HSE06+D3 gives Bi₃InSe₆ in R3m, no. 160 (remark: with a line 85% as strong at 97 cm⁻¹) a strongest IR-active phonon frequency from the HSE06 hybrid functional of 77 cm^-1.
the bands' velocities (r2SCAN, with PBEsol's spin-orbit correction) gives Ta5Se2 in I4/mmm a plasma energy ħω_p calculated with r2SCAN, including any SOC shift of 3.28 eV.
As measured, NiO (Fm-3m) has a thermal conductivity of 30 W/(m K) (300 K). Boltzmann equation in r2SCAN+U predicts that bunsenite (NiO) (temperature: 300) (remark: without scattering by spins) has an average lattice thermal conductivity at 300 K from the Boltzmann transport equation with r2SCAN+U of 42.02 W/m·K, a lattice thermal conductivity along the least conductive direction at 300 K (r2SCAN+U) of 42 W/m·K and a lattice thermal conductivity anisotropy κ_max/κ_min at 300 K (r2SCAN+U, BTE) of 1.00.
r2SCAN predicts that ZrNb2W in Fm-3m has an enthalpy of formation of 0.1 eV per atom.
r2SCAN+rVV10 gives tavorite LiCr(PO₄)F a ρ of 3.45 g/cm^3, an energy relative to competing phases of -16 meV per atom and a cohesive energy of 5.32 eV per atom.
r2SCAN gives the (110) surface plane of zinc-blende MgTe an ionisation energy of 6.1 eV.
r2SCAN predicts that Bi₆TaO₁₂ in R3̄, no. 148 has a bulk modulus of 76 GPa.
r2SCAN with independent particles and HSE06's gap predicts that InSe3 in P1 has a polarization anisotropy of the absorption onset of 0.55 eV, an electronic contribution to the relative permittivity at the independent-particle level of 8.43, a theoretical maximum solar cell efficiency for a film 500 nm thick of 23.7 % and an absorption coefficient at 589 nm of 4.47 per μm.